Simulation summary

Pr2VCrO6 (P4/mmm, #123)
functional: SevenNet-0 (machine-learned potential)
volume: 12.2 Å³/atom

PbSrSn2Se6 (Imm2, #44)
functional: AM05
volume: 28.9 Å³/atom

Se (Pm-3m, #221)
functional: revPBE+D3(BJ)
density of states within about 0.2 eV of the Fermi level: 0.466 states/eV per atom
mean Fermi velocity: 16.54 10⁵ m/s
energy relative to the P3121 structure: 88.38 meV/atom

ordered Zr0.75Ti0.25Ga0.25Al0.75 (Pm, #6)
functional: PET-OMat-S (machine-learned potential)
volume: 18.5 Å³/atom

SnSi5C6 (Cm, #8), -3% (001) biaxial strain
functional: revPBE
calculated band gap: 1.24 eV

NiHI (P6_3/mmc, #194), under uniaxial strain of +1.5% in the [0001] direction
functional: GGA-PBE
energy relative to the unstrained cell: 1.394 meV/atom
uniaxial stress, positive in tension: 1.714 GPa

Sr2PbTiO6 (I4/m, #87)
functional: LAK
remark: doubtful: it includes the strain energy of another functional's geometry
energy of formation: -2.69 eV/atom

β-Ag2Te
functional: r²SCAN
lattice constant a: 7.990 Å
lattice constant b: 4.500 Å
lattice constant c: 9.054 Å
density: 8.246 g/cm³
mean distance to the nearest neighbour: 2.865 Å
β of the conventional cell: 121.8 °
lab value: a = 8.162, b = 4.467, c = 8.973 Å (monoclinic beta phase, P21/c setting, on the paper's own axes), density = 8.32 g/cm³